Simulation summary

| Crystal | Space group | Theory | Vertex-corrected QSGW band gap [eV] | Minimum vertical gap Eg,dir at the vertex-corrected QSGW level [eV] | measured |
|---|---|---|---|---|---|
| B2AsP | Cmmm, orthorhombic | QSGW with the vertex | 1.50 | 2.16 | - |
| Rb4InHf2ZrSbO12 | P3m1, trigonal | QSGW with the vertex | 6.47 | 6.47 | - |
| Ca3CdO4 | Pm-3m, cubic | QSGW with the vertex | 3.97 | 5.01 | - |
| ordered Sn0.5Ge0.5O2 | I4_1md, tetragonal | QSGW with the vertex | 4.39 | 4.39 | - |
| orthorhombic silicon(IV) selenide | Ibam, orthorhombic | QSGW with the vertex | 3.59 | 3.83 | SiSe2 (phase not stated): band gap 2.4 eV |
| argutite (germanium(IV) oxide) | - | QSGW with the vertex | 5.19 | 5.19 | band gap 4.6 eV (rutile, single crystal, spectroscopic ellipsometry), optical gap 5.35 eV (rutile, direct-allowed transition) |
| TlSbO3 | R3m, rhombohedral | QSGW with the vertex | 2.92 | 3.37 | - |
| Ta2O5 | I41/amd | QSGW with the vertex | 5.03 | 5.63 | Ta2O5 (Amm2): band gap 4.0 eV (powder, diffuse reflectance); Ta2O5 (phase not stated): band gap 4.0 eV |
| SrLaAlGeO6 | F-43m, cubic | QSGW with the vertex | 6.76 | 6.76 | - |
| α-SnSe | Pnma | QSGW with the vertex | 1.39 | 1.63 | band gap 0.9 eV (approximate), smallest direct gap 1.2 eV (orthorhombic, 300 K) |
| KB3CN2 | Amm2 | QSGW with the vertex | 2.15 | 2.15 | - |
| CsRbSn2O3 | R-3m, rhombohedral | QSGW with the vertex | 3.13 | 3.13 | - |
| scandium sesquitelluride | R-3m, rhombohedral | QSGW with the vertex | 1.34 | 2.04 | - |
| diindium trioxide | R-3m, rhombohedral | QSGW with the vertex | 3.45 | 3.45 | In2O3 (bixbyite, Ia-3): band gap 2.93 eV; In2O3 (cubic, Ia-3): band gap 2.8 eV |
| HgGaS2Cl | Cmc2_1, orthorhombic | QSGW with the vertex | 2.72 | 2.72 | - |
| NaCl-type strontium monoxide | - | QSGW with the vertex | 6.53 | 6.62 | band gap 5.77 eV, smallest direct gap 5.79 eV (NaCl type, single crystal, 2 K, direct gap at X point) |
| BaHgSe2 | Cmc2_1, orthorhombic | QSGW with the vertex | 3.18 | 3.21 | BaHgSe2 (Pmc21): band gap 1.56 eV (optical diffuse reflectance spectroscopy) |
| KHf2N3 | I4/mmm, tetragonal | QSGW with the vertex | 3.26 | 3.26 | - |
| Ca2Sb | I4/mmm, tetragonal | QSGW with the vertex | 0.62 | 0.83 | - |
| zinc-blende ZnSe | F-43m | QSGW with the vertex | 3.03 | 3.03 | band gap 2.7 eV (zincblende, 298 K), band gap 2.82 eV |
| ilmenite-type MgGeO3 | R-3 | QSGW with the vertex | 7.86 | 7.99 | MgGeO3 (Pbca): optical gap 5.68 eV (polycrystal, 295 K, diffuse reflectance) |
| chalcopyrite BeSiAs2 | - | QSGW with the vertex | 2.00 | 2.03 | - |
| magnesium telluride | F-43m, cubic | QSGW with the vertex | 4.25 | 4.25 | band gap 3.6 eV |
| Mg2P2Se6 | R-3, rhombohedral | QSGW with the vertex | 3.88 | 3.88 | - |